Computed values

ordered In0.2Al0.8As0.2P0.2Sb0.6 (Cm) was studied in vdW-DF3-opt1, where its calculated E_gap equals 0.8 eV.

A (11-20) slab of LaAu2ZnGa2 (P-3m1) (8.7 Å thick) was studied in hybrid DFT (HSE06), where its calculated E_gap equals 0.0 eV.

A (100) slab of Ag4In5 (C2/m) (15.0 Å thick) was studied in HISS, where its calculated E_gap equals 0.0 eV.

Nb3VAs4Te4 (C2) was studied in hybrid DFT (HSE06), where its calculated E_gap equals 0.0 eV.

YbZnSn (P63mc) was studied in optPBE-vdW (remark: 4f levels left out), where its calculated E_gap equals 0.0 eV. Experimentally, YbZnSn (P63mc) has a band gap of 0 eV (metallic, no gap).

GaAl2B2N5 (Imm2) was studied in DFT (r2SCAN), where its calculated E_gap equals 3.3 eV.

MnCo2 (Cmcm) was studied in PBEsol+SOC, where its calculated E_gap equals 0.0 eV.

KCuHfS3 (Cmcm) was studied in hybrid DFT (HSE06), where its calculated E_gap equals 1.7 eV. Experiment gives it a band gap of 1.7 eV (powder, diffuse reflectance).

NbSnTe3Se (Pm) was studied in HSE03, where its calculated E_gap equals 0.0 eV.

Ga4SiO8 (C2/m) was studied in DFT (r2SCAN), where its calculated E_gap equals 3.4 eV.

The (110) surface of Mg8La (I4/mmm) (20.3 Å film) was studied in r2SCAN+SOC, where its calculated E_gap equals 0.0 eV.

A (100) film of CaMgPd (about 14 Å thick, with In for the outermost Mg) was studied in hybrid DFT (HSE06), where its calculated E_gap equals 0.0 eV.

The (110) surface of Mg5Zn (P4/mmm) (11.2 Å film) was studied in DFT-PBEsol, where its calculated E_gap equals 0.0 eV.

Within DFT-PBEsol, Ir3RhSn2 (Pmn21) is found to have a calculated E_gap of 0.0 eV.

A (110) slab of Zr2NbAu (P4/mmm) (4.8 Å thick) was studied in HSE03, where its calculated E_gap equals 0.0 eV.

A (100) slab of Ga2AlSb3 (Cmc21) (19.4 Å thick) was studied in hybrid DFT (HSE06), where its calculated E_gap equals 1.3 eV.